DFT results

With DFT-PBE, we obtain for 2H-SnS2 in P-3m1 (remark: doubtful: it includes the strain energy of another functional's geometry) an E_f of -0.35 eV per atom. As measured, it has a formation enthalpy of -153.6 kJ/mol (298 K). With DFT-r2SCAN, we obtain for β′-ZnAg in Pm-3m an elastic modulus C44 of 63.96 GPa and a Voigt-Reuss-Hill Poisson ratio ν_VRH of 0.380. As measured, it has a C44 of 54.8 GPa (ultrasonic pulse-echo data of Matsuo 1980). Calculations on Cd4SSe2Te in Pm with DFT-PBEsol (remark: doubtful: the gap is so narrow that the bands may be inverted) yield an electron effective mass m* of 0.05 m_0. With DFT-PBE, we obtain for chalcopyrite ZnSnP₂ in I4̄2d a hole effective mass (harmonic mean over directions) of 0.155 m_0. With DFT-PBEsol, we obtain for Ag₄Cu₃In₃ in Amm2 (at 5 GPa) a maximum first-shell bond length around indium of 2.993 Å and a volume change of -5.952 %. With MACE-MPA-0 (machine-learned potential), we obtain for Cs₂LaTa₂O₈ in P4/mmm (+1.6% uniaxial strain along [100]) a ΔE vs. the undeformed cell of 2.174 meV atom⁻¹ and a uniaxial stress (tension positive) of 2.405 GPa. Calculations on K₄ZnP₂ in R3̄m with DFT-PBE yield a mean atomic volume of 35.0 Å3/atom. Measurements on it find a volume of 34.53 Å³/atom (diffraction). Calculations on beta-quartz SiO₂ with DFT-PBEsol (remark: without LO-TO splitting) yield an ω_max(Γ) of 1179 cm^-1. In experiments on SiO2 (P42/mnm), the highest zone-centre phonon is 966.2 cm⁻¹ (Raman).